{"formula": "gallium antimonide (GaSb)", "xc": "r2SCAN+D3(BJ)", "computed band gap [eV]": 0.54, "measured": "band gap 0.72 eV (zinc blende, 300 K, optical absorption)"}
{"formula": "cubic Ba2SiGeO6", "sg": "Fm-3m, #225", "xc": "MACE-MPA-0 (machine-learned potential)", "atomic volume [Å³/atom]": 12.0}
{"formula": "rhombohedral Mg2YN", "sg": "R-3m, #166", "xc": "DFT-PBEsol", "elastic stiffness c13 [GPa]": 20.64, "elastic stiffness c33 [GPa]": 87.26, "elastic stiffness c44 [GPa]": 13.40, "VRH Poisson's ratio": 0.302, "longitudinal wave velocity of the polycrystalline aggregate [km/s]": 5.213, "shear sound speed (polycrystalline) [km/s]": 2.777}
{"formula": "monoclinic Hf6TaNbAl4", "sg": "C2/m, #12", "xc": "PET-OMAD-S (machine-learned potential)", "atomic volume [Å³/atom]": 18.7}
{"formula": "cubic In2AuAg", "sg": "Fm-3m, #225", "xc": "PET-OMAD-S (machine-learned potential)", "lowest Γ-point phonon frequency excluding acoustic modes (imaginary reported as negative) [1/cm]": 54.79}
{"formula": "triclinic PCl2Br", "sg": "P1, #1", "xc": "HSE06+D3(BJ)", "formation energy per atom [eV per atom]": -0.72}
{"formula": "rhombohedral cadmium cyanamide (CdCN2)", "sg": "R-3m, #166", "xc": "DFT-r2SCAN", "remark": "without LO-TO splitting", "highest Γ-point phonon frequency [1/cm]": 2042}
{"formula": "tetragonal LaScRh", "sg": "P4/nmm, #129", "xc": "DFT-r2SCAN", "density of states N(E) averaged over approximately EF ± 0.2 eV [states/eV per atom]": 1.116, "free-carrier plasma energy averaged over all directions [eV]": 4.056, "ħω_p,ab [eV]": 3.624, "intraband plasma frequency ωp (E ∥ c) [eV]": 4.806, "orientation-averaged ρλ product [10⁻¹⁶ Ω m²]": 11.14, "(ρλ)_ab [10⁻¹⁶ Ω m²]": 12.69}
{"formula": "ZrAuIn2", "sg": "P4/mmm", "xc": "DFT-HSE06", "formation energy per atom [eV per atom]": -0.44}
{"formula": "K2AuSb", "sg": "Cmcm", "xc": "DFT (LDA)", "atomic volume [Å³/atom]": 30.7}
{"formula": "tetragonal CdAl2Te4", "sg": "P4/nbm, #125", "xc": "optPBE-vdW", "lowest Γ-point phonon frequency excluding acoustic modes (imaginary reported as negative) [1/cm]": -52.50}
{"formula": "tetragonal TiMnIr8", "sg": "P4/m, #83", "xc": "DFT-HSE06", "density of states N(E) averaged over approximately EF ± 0.4 eV [states/eV per atom]": 0.488, "DOS spin polarization near EF [%]": 12.01, "maximum site-projected spin moment [μ_B]": 4.142, "mixing enthalpy with respect to I4/m MnIr4 and I4/m TiIr4 [meV/atom]": -15.63}
{"formula": "orthorhombic Mg3Se2Te", "sg": "Imm2, #44", "xc": "DFT-r2SCAN", "formation energy per atom [eV per atom]": -1.32}
{"formula": "Cu2ZnGeSe3Te", "sg": "Cm", "xc": "DFT-PBEsol", "atomic volume [Å³/atom]": 22.6}
{"formula": "tetragonal CuRhAl2", "sg": "P4/mmm, #123", "xc": "PET-OMat-S (machine-learned potential)", "maximum phonon frequency at Γ (simulation cell) [1/cm]": 330.6}
{"formula": "rhombohedral CdPtH6", "sg": "R-3, #148", "xc": "DFT (LDA)", "electron effective mass m* [mₑ]": 0.31}
{"formula": "trigonal RhNi2Al3", "sg": "P-3m1, #164", "xc": "DFT-HSE06", "computed band gap [eV]": 0.00}
{"formula": "rhombohedral Lu2BiSbO6", "sg": "R3, #146", "case": "under biaxial strain of +1% in the (0001) plane", "xc": "DFT-PBEsol", "strain energy [meV/atom]": 1.478, "direction-averaged in-plane stress σip (positive for tension) [GPa]": 1.490}
{"formula": "tetragonal magnesium selenide (MgSe)", "sg": "P42/mnm, #136", "case": "(100) in-plane biaxial strain of +1.6%, no out-of-plane cell relaxation", "xc": "G0W0+BSE", "RI at 589 nm (incl. excitons)": 2.194, "measured": "unstrained MgSe (phase not stated): refractive index 2.44 (at 589 nm)"}
{"formula": "In3AsSb2", "sg": "P3m1", "xc": "DFT-PBEsol", "atomic volume [Å³/atom]": 32.5}
{"formula": "PdSnS4", "sg": "C2/m", "xc": "HSE06+D3(BJ)", "computed band gap [eV]": 1.00}
{"formula": "hexagonal CaGa2", "sg": "P63/mmc, #194", "xc": "DFT-r2SCAN", "density of states N(E) averaged over approximately EF ± 0.4 eV [states/eV per atom]": 0.128}
{"formula": "trigonal ZnGeS2", "sg": "P3m1, #156", "xc": "rev-vdW-DF2", "electron effective mass m* [mₑ]": 0.33}
{"formula": "Sn3GeS2Se6", "sg": "P3m1", "case": "+1.2% uniaxial strain along [1-100]", "xc": "r2SCAN+D3(BJ)", "c [Å]": 24.44, "D_calc [g/cm3]": 5.407, "mean nearest-neighbour distance [Å]": 2.630, "smallest first-neighbour distance of tin [Å]": 2.593, "maximum first-shell Sn–neighbour separation r_max [Å]": 2.700, "average transverse strain [%]": -0.334}